Simulation summary

Within PBE, fluorite-type lutetium dihydride (Fm-3m) is found to have a V/N of 10.5 A^3/atom. Experimentally, it has a volume of 10.62 Å³/atom (diffraction).